Calculated properties

r²SCAN+rVV10 gives the La_Ta defect in wolframite-type GaTaO₄ (substituted fraction x = 1/8) a calculated widest gap in the density of states around EF of 3.369 eV and a calculated energy of the lowest unoccupied state relative to the highest occupied state of 0.345 eV. Experiment gives undoped GaTaO4 (P2/c) a band gap of 4.61 eV (powder, diffuse reflectance).
HSE06 predicts that the neutral Sc_In defect (site 1 of 2) in ScIn₂AlN₄ (space group P2/m) (supercell of 32 atoms) has a calculated widest gap in the density of states around EF of 2.469 eV and a calculated energy of the lowest unoccupied state relative to the highest occupied state of 2.469 eV.
HSE06 predicts that the Lu_Sc defect in LiScAuAl (space group F4̄3m) (substituted fraction x = 1/8) has a calculated widest gap in the density of states around EF of 0.620 eV and a calculated energy of the lowest unoccupied state relative to the highest occupied state of 0.620 eV.
HISS predicts that the As_P defect (site 3 of 3) in In₇NP₆ (space group Cm) (substituted fraction x = 1/12) has a calculated widest gap in the density of states around EF of 0.815 eV and a calculated energy of the lowest unoccupied state relative to the highest occupied state of 0.815 eV.